{"compound": "ZrNbN2", "space_group": "Pmmn", "method": "r²SCAN", "volume [Å³ per atom]": 11.4}
{"compound": "Ca3Cd2Al", "space_group": "P4/mmm", "method": "LDA", "volume [Å³ per atom]": 24.6}
{"compound": "LiHfRhPb", "space_group": "F-43m", "method": "PET-MAD-S 1.6 (machine-learned potential)", "volume [Å³ per atom]": 17.2}
{"compound": "TaMo4", "space_group": "R-3m", "method": "r²SCAN", "volume [Å³ per atom]": 16.0}
{"compound": "NaBC", "space_group": "P63/mmc", "method": "LAK", "volume [Å³ per atom]": 9.4}
{"compound": "RuGaGe", "space_group": "F-43m", "method": "vdW-DF3-opt2", "volume [Å³ per atom]": 16.9}
{"compound": "CsRbNaIrCl6", "space_group": "F-43m", "method": "r²SCAN", "volume [Å³ per atom]": 26.8}
{"compound": "fct FePt", "system": "+2% axial strain in the [100] direction", "lab value": "unstrained FePt (P4/mmm): volume 13.70 Å³/atom (diffraction)", "method": "HSE06", "volume [Å³ per atom]": 14.3}
{"compound": "VF3", "space_group": "Pm-3m", "lab value": "VF3 (R-3c): volume 12.95 Å³/atom (diffraction)", "method": "optB88-vdW", "volume [Å³ per atom]": 14.3}
{"compound": "La3Zn", "space_group": "P4/mmm", "method": "r2SCAN+D4", "volume [Å³ per atom]": 31.3}
{"compound": "La3Hf2ScGa6", "space_group": "Cmmm", "method": "PBEsol", "remark": "doubtful: it relaxed to a cell whose proportions differ from the given one's by over 8%", "volume [Å³ per atom]": 21.4}
{"compound": "Zr2TiN", "space_group": "P63/mmc", "method": "r²SCAN", "volume [Å³ per atom]": 16.8}
{"compound": "HfTa2VC2", "space_group": "Pm", "method": "r²SCAN", "volume [Å³ per atom]": 13.7}
{"compound": "ordered GaP0.2As0.6Sb0.2", "space_group": "R3m", "method": "GFN1-xTB (tight binding)", "volume [Å³ per atom]": 24.7}
{"compound": "HfS3", "space_group": "P21/m", "system": "+2% axial strain in the [100] direction", "method": "r2SCAN+D3(BJ)", "volume [Å³ per atom]": 20.7}
{"compound": "yavapaiite-type SrGeP2O8", "space_group": "C2/m", "system": "-0.5% axial strain in the [010] direction", "lab value": "unstrained SrGeP2O8 (C2/c): volume 12.17 Å³/atom (293 K, diffraction)", "method": "MACE-MPA-0+D3(BJ) (machine-learned potential)", "volume [Å³ per atom]": 12.4}